As measured, the (111) surface of Cu2O (Pn-3m) has an ionisation energy of 5.78 eV ((111) face, 90 K, 6 eV laser photoemission). When the (111) surface plane of cuprite Cu2O (4.9 Å thin film) is calculated with DFT (PBEsol), the ionization potential is 5.22 eV.
In experiments on GeSe (orthorhombic layered, Pnma), the ionisation energy is 5.48 eV (XPS). We ran DFT-LDA on a 2D sheet of orthorhombic GeSe (4-layer) and found that its ionization potential is 4.75 eV.
We ran PBE0@PBE on the (11-20) surface plane of rhombohedral Cs2O in R-3m (6.4 Å thin film) and found that its ionization potential is 3.68 eV.
When a sheet of InGaS2 in R3m (4 layers) is calculated with HSE06@PBE (remark: doubtful), the ionization potential is 6.65 eV.